DFT results

Pb2ZrTiO6 in Pmm2, +3.6% biaxial strain in the (001) plane by PBE -> energy relative to the unstrained cell 14.85 meV/atom, mean in-plane stress, positive in tension 5.264 GPa
HfZrS4 in I-4m2 by PBE -> volume 23.5 Å³ per atom
Cu3TaSe2S2 in Cmm2, +2% biaxial strain in the (001) plane by PBE -> energy relative to the unstrained cell 6.085 meV/atom, mean in-plane stress, positive in tension 1.760 GPa
GeO5W in Pm by r2SCAN -> formation energy -1.89 eV per atom
stannic oxide (SnO2) in P6222 by r2SCAN -> mean electron effective mass 0.36 electron masses [expt.: SnO2 (P42/mnm): electron mass 0.3 m_e (density-of-states)]
AuLi3O in Pm-3m by PBE -> bulk modulus 52 GPa
LiZnMnF6 in P321 by PBE+U -> volume 11.6 Å³ per atom
Ba2Cu3LuO6 in P4/mmm by r2SCAN -> volume 14.5 Å³ per atom [expt.: volume 14.55 Å³/atom (diffraction)]
Pd2SeTe in P-6m2 by LDA -> density of states within about 0.2 eV of the Fermi level 0.550 states/eV per atom
Cd3S2Se in P3m1 by PBE0@PBE -> calculated band gap 2.40 eV
CoCuSc2V2 in P4/mmm by WC -> calculated band gap 0.00 eV
AlGa2Sb3 in P3m1 by HSE06@PBE -> calculated band gap 0.89 eV
BeLiSb in P63mc by HSE03 -> calculated band gap 1.17 eV
α-magnesium sulphate, uniaxial strain ∥ [010]: -1.5% by PBEsol -> mean electron effective mass 0.50 electron masses
Mo3Te8W in Pmm2, (010)-plane biaxial strain: -0.8% by HSE06@PBE -> calculated band gap 1.10 eV
rock-salt AgBr in Fm-3m, started as P21/m by PET-OMAD-S (machine-learned potential) -> formation energy -0.37 eV per atom [expt.: formation enthalpy -100.37 kJ/mol (298 K)]
Ca3Mn2O7 in Cmcm, (001)-plane biaxial strain: -3.6% by PBEsol -> net magnetic moment 0.50 μB per atom
WSiC2 in P3m1, +0.5% uniaxial strain along [11-20] by PET-OMat-S (machine-learned potential) -> volume 11.7 Å³ per atom
orthorhombic germanium monosulfide in Pnma by LDA -> shear modulus (Hill average) 32.89 GPa, Young's modulus (Hill average) 79.44 GPa, Poisson's ratio (Hill average) 0.208
NiRu3Si8 in Cmmm, 5 GPa by optB88-vdW -> density of states within about 0.4 eV of the Fermi level 0.414 states/eV per atom
TiSiC2 in R3m by HSEsol -> calculated band gap 2.02 eV
CaPt5 in P6/mmm, +1% biaxial strain in the (11-20) plane by PET-OMat-S (machine-learned potential) -> volume 18.7 Å³ per atom
rhombohedral aluminium carbide in R-3m, uniaxial strain ∥ [0001]: +3% by MACE-MPA-0 (machine-learned potential) -> energy relative to the unstrained cell 8.241 meV/atom, uniaxial stress, positive in tension 7.251 GPa
AlGaO6Zn3 in R3m by PBE -> density 5.242 g/cm³, mean distance to the nearest neighbour 1.957 Å, lattice constant a 3.190 Å, lattice constant c 41.93 Å, mean distance from the Al site to its 3 nearest neighbours 1.842 Å